Calculated properties

| formula | symmetry | system | expt. | functional | E_f [eV/atom] |
|---|---|---|---|---|---|
| Zr2O | P-31m, #162 | spin polarization neglected | - | r2SCAN | -1.99 |
| Bi3SbTe6 | R3m | - | - | r2SCAN | -0.23 |
| LiSc2O3 | Cmmm, #65 | - | - | r2SCAN | -3.21 |
| Gd2ICl5 | Pm | - | - | r2SCAN | -2.42 |
| Pr6P5 | C2/m, #12 | - | - | r2SCAN+rVV10 | -1.62 |
| MoPt5 | Cmmm, #65 | - | - | r2SCAN | -0.21 |
| Sr3AgSn2 | Pnma, #62 | - | - | r2SCAN | -0.63 |
| LiTlZn14Ti16O48 | R3, #146 | - | - | HSEsol | -2.57 |
| ZrNb3In2C2 | P3m1 | - | - | r2SCAN | -0.60 |
| rhombohedral neodymium oxide fluoride | R-3m, #166 | - | formation enthalpy = -1202 kJ/mol (powder, 298 K, oxide melt drop solution calorimetry) | vdW-DF3-opt2 | -3.97 |
| Nb5Be2Sb | I4/mcm, #140 | - | - | r2SCAN+rVV10 | -0.28 |
| SrMg7Hg8Zn16Se32 | P-42m, #111 | - | - | HSEsol | -0.85 |
| Ti2AlSb3 | P-4m2, #115 | - | - | r2SCAN | -0.41 |
| In3GaBi4 | I-42m, #121 | - | - | r2SCAN+rVV10 | -0.02 |
| Mg2PdCd2 | I4/mmm, #139 | - | - | r2SCAN | -0.35 |
| epsilon-tantalum(III) nitride | P-62m, #189 | - | TaN (phase not stated): formation enthalpy = -252.3 kJ/mol (298 K) | PBEsol | -1.35 |